First-principles data

With DFT (PBEsol), we obtain for zinc blende SZn (space group No. 216) (biaxially strained by +0.8% in the (001) plane) (remark: doubtful) an out-of-plane strain normal to (001) of -0.994 %. With DFT (PBEsol), we obtain for B2 AlRu (space group No. 221) (+0.8% uniaxial strain parallel to [110]) a volume of 13.2 Å³ per atom. Measurements on unstrained AlRu (Pm-3m) find a volume of 13.39 Å³/atom (diffraction). With DFT (PBEsol), we obtain for alpha-AlF3 a G_VRH of 62.52 GPa, an E_Hill of 123.8 GPa, a stiffness matrix element C11 of 110.1 GPa, a stiffness matrix element C12 of -41.46 GPa and a stiffness matrix element C13 of 28.78 GPa. Calculations on cubic AsB (3 GPa) with DFT (PBEsol) yield a Poisson's ratio from the Hill-averaged bulk and shear moduli of 0.166, a polycrystalline longitudinal sound velocity of 7.863 km s⁻¹, a polycrystalline transverse sound velocity of 4.978 km s⁻¹ and a Debye characteristic temperature from elastic data of 686.7 K. Experimentally, AsB (cubic, F-43m) at ambient pressure has a Poisson's ratio of 0.22. Experimentally, AsB (zincblende, F-43m) at ambient pressure has a Debye temperature of 800 K.